Crystal & Space group & System & Theory & Remark & Cell volume per atom [Å³ per atom] & expt. \\
\hline
pyrochlore indium germanate & - & biaxially strained by +1.2% in the (001) plane & CHGNet 0.3.0 (machine-learned potential) & - & 11.2 & unstrained In2Ge2O7 (C2/m): volume 12.73 Å³/atom (300 K, diffraction) \\
Cd4SSe2Te & P3m1 & ordered, space group P3m1, 30% unlike pairs & Stillinger-Weber (force field) & - & 28.4 & - \\
orthorhombic CaHfO3 & Pnma & +1% biaxial strain in the (100) plane & LDA & - & 12.3 & - \\
W3MoO12 & Amm2 & -1.2% axial strain in the [010] direction & r²SCAN & - & 14.0 & - \\
TiSi (titanium monosilicide) & Cmmm & - & GGA-PBEsol & - & 14.2 & - \\
CaTi2Pb2 & P4/nmm & - & GGA-PBEsol & - & 25.2 & - \\
GeSi5N8 & I-4 & biaxially strained by +1.6% in the (001) plane & GFN1-xTB (tight binding) & - & 10.8 & - \\
TaHfC & P3m1 & - & revTPSS & - & 14.7 & - \\
Mo3VS8 & Imm2 & +1.5% uniaxial strain along [001] & PBE+D3(BJ) & - & 17.1 & - \\
Ga5P3As2 & R3m & - & GFN1-xTB (tight binding) & - & 23.0 & - \\
RhNi2Al3 & P-3m1 & - & GGA-PBE & - & 12.7 & - \\
NaLaZr2O6 & Imm2 & - & SevenNet-0 (machine-learned potential) & - & 13.9 & - \\
In2B3Sb5 & R3m & - & GGA-PBE & - & 24.9 & - \\
Fe6CoPt & P4/mmm & - & PET-OMat-S (machine-learned potential) & - & 12.3 & - \\
NbMo3Se2Te6 & Imm2 & - & rVV10 & - & 25.6 & - \\
AlB3N2P2 & P3m1 & biaxially strained by -2.4% in the (0001) plane & PBE+D3(BJ) & - & 10.1 & - \\
WMoS4 & P-6m2 & +1% uniaxial strain along [11-20] & GFN1-xTB (tight binding) & doubtful: it relaxed to a cell whose proportions differ from the given one's by over 8% & 17.4 & - \\
InCu7O4 & P2/m & +1.5% biaxial strain in the (100) plane & MACE-MPA-0 (machine-learned potential) & - & 14.4 & - \\
MgAg2 & P63/mmc & - & PET-OMat-S (machine-learned potential) & - & 19.8 & - \\
Mg3F2Br4 & I4/mmm & - & RPBE & - & 27.6 & - \\
WSiC2 & P-4m2 & - & GGA-PBE & - & 11.9 & - \\
Mg3ZnSn2O8 & R-3m & +1.6% axial strain in the [0001] direction & PET-OMat-S (machine-learned potential) & - & 11.8 & - \\
Ta2Ir3Pt3B2 & P4mm & - & r²SCAN & - & 14.8 & - \\
Ba2LaTaO6 & R-3 & - & r²SCAN & - & 16.2 & - \\
MnFeNi2 & Cmmm & biaxially strained by +2.4% in the (100) plane & MEAM (force field) & - & 12.0 & - \\
AuAg3In & R3m & biaxially strained by +0.75% in the (0001) plane & SevenNet-l3i5 (machine-learned potential) & - & 19.3 & - \\
antifluorite Mg2Sn & Fm-3m & - & PBE+D3 & - & 25.4 & volume 25.80 Å³/atom (diffraction) \\
In3AlSb4 & Pm & - & SevenNet-l3i5 (machine-learned potential) & - & 34.8 & - \\
SnSi4C2Ge3 & Cm & biaxially strained by -1% in the (001) plane & GFN1-xTB (tight binding) & - & 18.0 & - \\
Tl2SnTe3 & C2/m & +2.4% biaxial strain in the (001) plane & LDA & - & 34.1 & - \\
HfWN2 & P-6m2 & - & SevenNet-l3i5 (machine-learned potential) & doubtful: it relaxed to a cell whose proportions differ from the given one's by over 8% & 11.0 & - \\
HfNb4C5 & R-3m & biaxially strained by +2.4% in the (0001) plane & r²SCAN+rVV10 & - & 11.8 & - \\